First-principles data

monoclinic GeNaO5Ta (space group C2/c, no. 15); DFT (PBEsol); average distance d_avg from Na to the 7 nearest atoms: 2.542 Å
CsCl-type AlRu; PET-OMat-S (machine-learned potential); cell volume per atom: 13.6 Å³/atom; vs experiment: volume 13.39 Å³/atom (diffraction)